First-principles data

monoclinic InGaN2 [Cm], +1% uniaxial strain along [001]
functional: PBEsol
theoretical lowest direct bandgap: 0.392 eV
lab value: In0.5Ga0.5N (alloy, wurtzite, P63mc): band gap 1.75 eV (film, 295 K, optical absorption)

rhombohedral NaYAsBr [R3m], +1% biaxial strain in the (0001) plane
functional: LDA
theoretical lowest direct bandgap: 2.088 eV

hexagonal SnO2 (tin dioxide) [P6222]
functional: PBEsol
theoretical lowest direct bandgap: 1.827 eV
lab value: SnO2 (rutile, P42/mnm): band gap 3.7 eV

rhombohedral InAlSb2 [R3m]
functional: r²SCAN
theoretical lowest direct bandgap: 0.662 eV

hexagonal CdZn2Se3 [P63mc]
functional: PBE0@PBE
theoretical lowest direct bandgap: 2.487 eV

ZnGeO2 [Pnma]
functional: HSE06@PBE
theoretical lowest direct bandgap: 2.143 eV

orthorhombic In3AlP2As2 [Pmm2]
functional: r²SCAN
theoretical lowest direct bandgap: 1.035 eV

CdZnCl4, 2D form
functional: HSE06
theoretical lowest direct bandgap: 5.500 eV

cubic CdTeO4 (cadmium tellurate) [F-43m], at 1.5 GPa
functional: PBE0
theoretical lowest direct bandgap: 4.333 eV

tetragonal ScInN2 [P4/mmm]
functional: PBEsol
theoretical lowest direct bandgap: 0.875 eV

cubic CsKPdF6 [F-43m], on the lattice of CsKNiF6
functional: PBEsol
theoretical lowest direct bandgap: 2.252 eV

α-Si3N4 [P31c]
functional: WC
theoretical lowest direct bandgap: 4.598 eV
lab value: optical gap 5.6 eV (powder, diffuse reflectance edge)

cubic Ba2ZrTiO6 [Fm-3m], at 20 GPa
functional: LDA
theoretical lowest direct bandgap: 2.475 eV

AsSbSTe2, 2D form, +1.5% biaxial strain in its plane
functional: HSE06@PBE
remark: doubtful: the k-points may have missed a band edge, or a crossing of bands
theoretical lowest direct bandgap: 1.500 eV

tetragonal Pb2AlTaO6 [P4/mmm]
functional: GW (G₀W₀@PBE)
theoretical lowest direct bandgap: 2.811 eV

4H-silicon carbide, -2.4% biaxial strain in the (0001) plane
functional: GW (G₀W₀@PBEsol)
theoretical lowest direct bandgap: 4.182 eV
lab value: unstrained SiC (3C, F-43m): smallest direct gap 5.8 eV (X5v-X1c critical point transition, assigned with band calculation, reflectivity)

Pb2ZrTiO6 [Amm2]
functional: PBE+U
theoretical lowest direct bandgap: 2.277 eV

rhombohedral Hg5Se2Te3 [R3m], +3% biaxial strain in the (001) plane
functional: HSE06
theoretical lowest direct bandgap: 0.196 eV

monoclinic Ga5AlN6 [Cm], -3.6% uniaxial strain along [010]
functional: HSE06@PBE
theoretical lowest direct bandgap: 3.224 eV

orthorhombic YSc2N3 [Immm], -0.5% uniaxial strain along [100]
functional: HSEsol
theoretical lowest direct bandgap: 1.451 eV

orthorhombic HfPbSi2O8 [Imm2], at 5 GPa
functional: PBEsol
theoretical lowest direct bandgap: 1.535 eV

GaAlPAs [P3m1], +1% biaxial strain in the (0001) plane, other dimensions held
functional: HSE06@PBE
theoretical lowest direct bandgap: 1.831 eV

cubic perovskite strontium zirconate
functional: TASK
theoretical lowest direct bandgap: 4.875 eV

Mo2SSe3, 2D form, +2.25% biaxial strain in its plane
functional: PBEsol
theoretical lowest direct bandgap: 1.397 eV